V2TaNbO8 in C2/m
functional: GGA-PBE
volume: 11.2 Å³/atom

PbCd2I6 in #160
functional: MACE-MPA-0+D3(BJ) (machine-learned potential)
lowest Γ-point phonon frequency excluding acoustic modes (imaginary reported as negative): 14.42 cm⁻¹

Pb4Zr2Sb2O13 in Imm2, -3.6% uniaxial strain along [100], other dimensions held
functional: rSCAN
remark: doubtful
hole effective mass (harmonic mean over directions): 0.934 m0

TaTiGeSi3 in #5
functional: PET-MAD-S 1.6 (machine-learned potential)
bulk modulus: 147 GPa

GeSi3 in #115
functional: vdW-DF2
remark: without LO-TO splitting
top zone-centre optical mode: 459 cm⁻¹
experimental value: Si0.75Ge0.25 (diamond-type random alloy, Fd-3m): highest zone-centre phonon = 502 cm⁻¹ (film, 300 K, Raman scattering)

MnVP2 in #164
functional: PET-OMat-S (machine-learned potential)
volume: 12.8 Å³/atom

Ir
functional: GGA-PBE
C44: 257.4 GPa
VRH Poisson's ratio: 0.240
polycrystalline longitudinal sound velocity: 5.417 km/s
transverse elastic wave velocity in the polycrystal: 3.170 km/s
Debye characteristic temperature from elastic data: 429.0 K
experimental value: C44 = 256 GPa (single crystal, 300 K), Poisson's ratio = 0.26, longitudinal speed of sound = 5380 m/s, or 5.38 km/s (fcc, 293 K), transverse speed of sound = 3050 m/s (fcc), Debye temperature = 420 K (calorimetric, limit T to 0 K)

Fe8CuNi3 in #164, under 4 GPa
functional: SCAN
N(E) within ~0.4 eV of EF: 0.787 states/eV per atom
spin polarization around the Fermi energy: -65.78 %
largest local magnetic moment (spin contribution): 2.731 μB

MgSnN2 in P-6m2
functional: PET-OMat-S (machine-learned potential)
volume: 13.3 Å³/atom

WMoSe4 in #187
functional: PET-OMAD-S+D3(BJ) (machine-learned potential)
volume: 18.8 Å³/atom

CsGa7 in #166, +1% strain applied along the [0001] axis
functional: r²SCAN
a-axis lattice constant: 6.629 Å
c: 29.24 Å
density ρ: 5.561 g/cm³
⟨dNN⟩: 2.733 Å
shortest Cs–X distance (X in the first shell): 3.818 Å
first-shell Cs bond distance (max.): 4.368 Å
experimental value: unstrained CsGa7 (R-3m): a = 6.62, c = 29.045 Å (diffraction)

GaP, sheared by +1.5% between the [110] and [001] axes
functional: GGA-PBEsol
hole effective mass (harmonic mean over directions): 0.223 m0
strain energy per atom: 0.950 meV/atom
σ_shear: 1.021 GPa
experimental value: unstrained GaP (F-43m): hole mass = 0.5 m_e (298 K)

MgZnO2 in P4/mmm, -4.5% uniaxial strain along [100], other dimensions held
functional: GW (G0W0 from PBE)
computed lowest direct band-gap energy E_dir: 4.908 eV
experimental value: MgZnO2 (alloy, P63mc): band gap = 4.5 eV (film)

Co2Ni3Cu3 in #99, (110)-plane biaxial strain: +2%, cell clamped out of plane
functional: GGA-PBEsol
remark: doubtful
magnetization M: 0.60 μB/atom

Sb2O3 in #56
functional: SCAN
remark: doubtful: it includes the strain energy of another functional's geometry
E_f: -1.44 eV per atom
experimental value: formation enthalpy = -1417 kJ/mol for Sb4O6 (orthorhombic, single crystal, 298 K)

FePS3 in #12, +1.2% biaxial strain parallel to (001)
functional: r²SCAN
remark: not the ground state
largest local magnetic moment (spin contribution): 3.324 μB
experimental value: unstrained FePS3 (monoclinic layered, C2/m): ordered moment = 4.52 μB (single crystal, for Fe, 2 K, single-crystal neutron diffraction)

Mg3Al2SnO8 in #8
functional: GGA-PBEsol
volume: 10.7 Å³/atom

ZnSnO3 in #155
functional: rigid-ion Morse (force field)
lowest Γ-point phonon frequency excluding acoustic modes (imaginary reported as negative): 114.2 cm⁻¹

hcp Cd, (0001)-plane biaxial strain: -4.5%, cell clamped out of plane
functional: PET-OMAD-S (machine-learned potential)
lowest Γ-point phonon frequency excluding acoustic modes (imaginary reported as negative): 46.71 cm⁻¹

ZrSi2O6 in #21, (100)-plane biaxial strain: -4.5%, cell clamped out of plane
functional: DFT-LDA
conduction-band effective mass: 0.65 m0

Hf2SSe3 in #156
functional: PBE+D3(BJ)
lowest Γ-point phonon frequency excluding acoustic modes (imaginary reported as negative): 23.68 cm⁻¹

La2FeAlO6 in P4/mmm
functional: CHGNet 0.3.0 (machine-learned potential)
bulk modulus: 173 GPa

Y4CdAs4S in #160
functional: GGA-PBE
computed lowest direct band-gap energy E_dir: 1.466 eV

InAl2NAs2 in I-4m2
functional: PET-OMat-S (machine-learned potential)
isotropic shear modulus μ (Hill approximation): 35.82 GPa
polycrystalline Young's modulus (Hill): 93.55 GPa
C11: 139.7 GPa
C12: 51.79 GPa
C13: 63.78 GPa
C33: 93.64 GPa